With DFT-PBE, we obtain for AgW2 in P-3m1 a volume per atom of 16.5 Å³ per atom.

Calculations on ordered Mg0.25Zn0.75O in P3m1 (-1.2% isotropic strain within the (0001) plane) with PBE0+D3(BJ) yield a calculated E_g^dir of 3.536 eV. In the lab, Mg0.25Zn0.75O (alloy, P63mc) shows a band gap of 3.83 eV (film, optical absorption).

Calculations on PdPt2Te3 in Cmc21 (-1% isotropic strain within the (001) plane) with PET-OMat-S (machine-learned potential) yield a strain energy of 1.869 meV/atom and a half-trace of the in-plane stress tensor (compression negative) of -1.330 GPa.

Calculations on Ba4PbZr5O15 in P4/mmm with DFT-r2SCAN yield a volumetric mass density of 6.524 g/cc, a ⟨d_NN⟩ of 2.269 Å, an a of 4.198 Å, a unit-cell edge length c of 20.98 Å and an average distance from the Zr site to its 6 nearest neighbors of 2.099 Å.

With DFT (LDA), we obtain for K2LiLuCl6 in R-3m an electron effective mass m* of 0.62 m_0.

With DFT-PBEsol, we obtain for IrPtSi2 in P21/m (-0.75% biaxial strain in the (100) plane) a volume per atom of 14.4 Å³ per atom.

With WC, we obtain for chromium diantimonide in Pnn2 a volume per atom of 22.6 Å³ per atom. As measured, CrSb2 (Pnnm) has a volume of 22.59 Å³/atom (diffraction).

With rev-vdW-DF2, we obtain for rhombohedral graphite (C) in R-3m (-1% biaxial strain in the (0001) plane) a strain energy of 7.547 meV/atom and a half-trace of the in-plane stress tensor (compression negative) of -13.11 GPa.

With AM05, we obtain for ordered Hf0.5Ti0.5N in P4/mmm (with the lattice vectors of HfZrN2) a DOS within ~0.2 eV of E_F of 0.463 states/eV per atom and an average Fermi velocity of 6.673 10⁵ m/s.

With SevenNet-0 (machine-learned potential), we obtain for antimony in Fm-3m an elastic modulus C11 of 46.73 GPa, an elastic modulus C12 of 54.90 GPa and an elastic modulus C44 of 5.05 GPa.

Calculations on GaLiMg6O8 in P4/mmm (uniaxial strain ε = -1% along [110]) with DFT-PBE yield a volume per atom of 9.4 Å³ per atom.

Calculations on Lu2MgO4 in I4/mmm with DFT-PBEsol yield an electron effective mass m* of 0.33 m_0.